Computed values

formula  symmetry  system  observed  theory  incompressibility [GPa]
monoclinic TiTaNbSi6  P2  -  -  SevenNet-l3i5 (machine-learned potential)  170
rhombohedral Hf4VCN4  R3m  -  -  SevenNet-l3i5 (machine-learned potential)  251
Zr2SSe3  P3m1  -  -  MACE-MPA-0+D3(BJ) (machine-learned potential)  34
trigonal Zn2SeTe  P3m1  -  -  LDA  63
cubic GaSc3N4  P-43m  cell parameters taken from GaY3N4  -  PET-OMAD-S (machine-learned potential)  67
MoCu5  Cm  -  -  PET-OMat-S (machine-learned potential)  152
Y3Sc2AlN6  Cm  -  -  MACE-MPA-0 (machine-learned potential)  174
Li6SbAsO8  P2  -  -  SevenNet-l3i5 (machine-learned potential)  94
rhombohedral InBPSb  R3m  P = 3 GPa  -  GGA-PBEsol  90
tetragonal Al3PAs2  I-4m2  -  -  LDA  80
cubic KH  Fm-3m  -  bulk modulus = 15.6 GPa (powder, high-pressure X-ray diffraction)  GGA-PBEsol  15
tetragonal SnSiO4  I-4  -  -  GGA-PBEsol  19
orthorhombic AuPtCd2Pb2  F222  -  -  AM05  74
chalcopyrite ZnSnAs2  -  -  -  PET-OMat-S (machine-learned potential)  51
WZ AlAs  -  -  AlAs (zincblende, F-43m): bulk modulus = 74.4 GPa  GGA-PBEsol  72
trigonal CdAs2O6  P-31m  -  -  GGA-PBE  129
MoSiC2  P3m1  P3m1 order with 38% unlike pairs  -  PET-MAD-S 1.6 (machine-learned potential)  214
tetragonal MgAlSi  P4/nmm  -  -  rev-vdW-DF2  61
hexagonal Ru5Pt3  P-6m2  -  -  GGA-PBEsol  319
orthorhombic Cu3CoNi2P3  Amm2  -  -  PET-OMat-S (machine-learned potential)  166
Ti3AlC2 MAX phase  -  -  bulk modulus = 165 GPa (sound velocities)  r²SCAN  168
orthorhombic GeSi3  Fmm2  -  -  PET-OMat-S (machine-learned potential)  74
pyrite-type IrO2  -  -  -  GGA-PBEsol  328
orthorhombic CaSnTi2O6  Amm2  -  -  MACE-MPA-0 (machine-learned potential)  77